Computed values

* ZrSn2S3Se3 [#156]: r²SCAN+D3(BJ) reciprocal of the direction-averaged inverse hole effective mass 0.357 m₀
* Y2ZnSb [#38]: PBEsol ΔHf -0.8 eV/atom
* Be2Hg2STe3 [#25]: GLLB-SC effective mass of electrons 0.10 m₀
* CoNi2Ga3 [#123]: PBEsol (remark: without LO-TO splitting) ω_max(Γ) 238 cm-1
* ZnCuIr4Sn4 [C2/m]: PBEsol aggregate compressional wave velocity VP 4.284 km/s, polycrystalline shear wave velocity 2.051 km/s, Debye temperature derived from elastic moduli 263.4 K
* MnAlPb [#107]: RPA@PBEsol (remark: doubtful: it includes the strain energy of another functional's geometry) ΔHf 0.2 eV/atom
* IrIn2 [#189]: r2SCAN electronic density of states near the Fermi level (within about 0.2 eV) 0.349 states/eV per atom
* Ca4AsSe2Cl [#139]: mTASK (remark: doubtful) reciprocal of the direction-averaged inverse hole effective mass 0.896 m₀
* Ga2Te5 [#36]: r²SCAN+D3(BJ) volume per atom 32 Å³/atom
* MgCd3S3Te [#31]: HSE06 min. optical phonon freq. at Γ (imag. as negative) 38.09 cm-1
* Th2NAsO [#156], +1% biaxial strain in the (0001) plane: PBEsol (remark: doubtful) orientationally averaged electronic relative permittivity εr,∞ 9.901, long-wavelength index of refraction (isotropic average) 3.147
* PbAl2ZrO6 [#164]: r2SCAN lattice constant a 3.456 Å, lattice parameter c 11.81 Å, crystal density 6.096 g/cm^3, average nearest-neighbor distance 1.928 Å
* WMoRh2 [I4/mmm]: vdW-DF-cx ΔHf -0.2 eV/atom
* MnCoNi10 [#12]: MACE-MPA-0 (machine-learned potential) ΔHf 0.0 eV/atom
* Nd3BaN [#221]: r2SCAN volume per atom 29 Å³/atom
* FeCo3 [R-3m]: HISS electronic density of states near the Fermi level (within about 0.2 eV) 0.139 states/eV per atom, DOS spin polarization near EF 45.38 %, maximum local spin moment 3.338 μ_B
* NaAsS2 [#15]: DSH computed direct gap Eg,dir 2.179 eV; vs expt.: NaAsS2 (P21/c): band gap = 2.23 eV
* SiSe2F5 [#12]: LDA (remark: doubtful: it includes the strain energy of another functional's geometry) ΔHf -2.3 eV/atom
* KRbGa2Te4 [#97]: HSE06 maximum zone-centre phonon frequency ω_max of the modelled cell 229.4 cm-1, energy relative to the composition-weighted average of RbGaTe2 and KGaTe2 in their I4/mcm forms 2.143 meV per atom, reciprocal of the direction-averaged inverse hole effective mass 0.615 m₀
* PdNi5 [Cmmm]: r2SCAN crystal density 9.762 g/cm^3, average nearest-neighbor distance 2.469 Å, lattice constant a 3.571 Å, cell length b 10.67 Å, lattice parameter c 3.571 Å, mean distance between the palladium site and the 12 closest atoms 2.548 Å
* LaAlGe2 [#164]: PBEsol volume per atom 22 Å³/atom
* LaMo5 [#123]: PET-OMat-S (machine-learned potential) GH 41.76 GPa, Hill Young's modulus EH 114.5 GPa, C11 278.8 GPa, C12 103.5 GPa, C13 93.62 GPa, C33 207.7 GPa
* CdZnO2 [#122]: PBEsol ΔHf -1.2 eV/atom
* Pt2SnPb [#187]: LDA computed VBM–CBM gap 0.0 eV
* Nb3Zn [#221]: SG4 computed VBM–CBM gap 0.0 eV
* MgCu2PbTe4 [#121]: PET-OMat-S (machine-learned potential) GH 12.69 GPa, Hill Young's modulus EH 34.49 GPa, C11 50.85 GPa, C12 34.45 GPa, C13 35.29 GPa, C33 53.53 GPa
* SrAgAsO4 [#63]: r2SCAN volume per atom 15 Å³/atom
* Fr6H2Br3Cl [#8]: r2SCAN effective mass of electrons 0.44 m₀
* CaYSe2 [P4/mmm]: HSE06 computed VBM–CBM gap 0.0 eV
* Hg4SiGe3Te4 [#156], -0.75% biaxial strain in the (0001) plane: LDA volume per atom 25 Å³/atom
* MoPtAl2 [#123], -3% biaxial strain in the (001) plane: PET-MAD-S 1.6 (machine-learned potential) min. optical phonon freq. at Γ (imag. as negative) 125.2 cm-1
* Ta3MoAl2C2 [#156]: r²SCAN+SOC ΔHf -0.5 eV/atom